First-principles data

We ran PBEsol on cubic perovskite CsCdBr₃ and found that its average volume per atom is 32.9 Å³/atom. As measured, it has a volume of 30.28 Å³/atom (diffraction).

When Zn₂SSe (space group P3m1) (uniaxial strain ε = +0.75% along [112̄0]) is calculated with PBE, the unit cell dimension a is 3.947 Å, the c lattice constant is 6.476 Å, the ρ_calc is 4.572 g/cm^3, the average nearest-neighbor distance is 2.392 Å, the shortest Zn–X distance (X in the first shell) is 2.361 Å and the maximum first-shell Zn–neighbour separation r_max is 2.489 Å.

We ran GW (G0W0@PBE) on GaAlN2 (space group P3m1) (+2% uniaxial strain along [0001]) and found that its computed lowest direct band-gap energy E_dir is 3.927 eV.

We ran PBE on LiBiTe₂ (space group R3̄m) and found that its shear modulus (VRH average) is 17.55 GPa, its aggregate Young's modulus Y (VRH) is 44.08 GPa, its elastic stiffness c11 is 59.56 GPa, its elastic stiffness c12 is 18.61 GPa and its elastic stiffness c13 is 17.99 GPa.